| crystal | symmetry | system | measured | functional | volume per atom [Å³ per atom] |
|---|---|---|---|---|---|
| hexagonal SrNiO3 | P63/mmc | at 9 GPa | - | HSE06 hybrid DFT | 11 |
| PtZn | Pmmn | - | PtZn (P4/mmm): volume = 14.40 Å³/atom (diffraction) | PET-OMAD-S (machine-learned potential) | 14 |
| stannite Cu2ZnSiS4 | I-42m | - | Cu2ZnSiS4 (Pmn21): volume = 18.26 Å³/atom (296 K, diffraction) | HSE06 hybrid DFT | 18 |
| SrIr3Zn2 | P6/mmm | - | - | DFT (PBEsol) | 17 |
| C6H11NO5 | P1 | +1.5% [010] uniaxial strain | unstrained C6H11NO5 (P1): volume = 8.15 Å³/atom (150 K, diffraction) | PET-OMAD-S+D3(BJ) (machine-learned potential) | 8 |
| W6AgSe8 | R-3 | - | - | SevenNet-l3i5 (machine-learned potential) | 22 |
| ordered Ga0.8Al0.2Sb | Cm | (11-20) biaxial strain, ε = +1.6% | - | DFT (PBEsol) | 29 |
| BaZrN2 | R-3m | +1.6% biaxial strain in the (10-10) plane | - | DFT (PBEsol) | 16 |
| Zn8Ge | I4/mmm | - | - | r2SCAN+rVV10 | 15 |
| ordered In0.5Al0.5P0.5Sb0.5 | P-4m2 | - | - | PET-OMAD-S (machine-learned potential) | 27 |
| Sc4BiSe3 | Pmmm | - | - | r2SCAN meta-GGA | 22 |
| ScMnSnN | P-6m2 | - | - | r2SCAN meta-GGA | 16 |
| ordered TiMo0.5W0.5PtAl5 | Fmm2 | P = 5 GPa | - | vdW-DF2 | 15 |
| RuNiPd4 | Amm2 | - | - | DFT (PBEsol) | 14 |
| Zr4RuNi | P4/mmm | - | - | r2SCAN meta-GGA | 19 |
| ordered Ga0.25In0.25Al0.5N | C2/m | -0.75% [001] uniaxial strain | - | DFT (PBEsol) | 10 |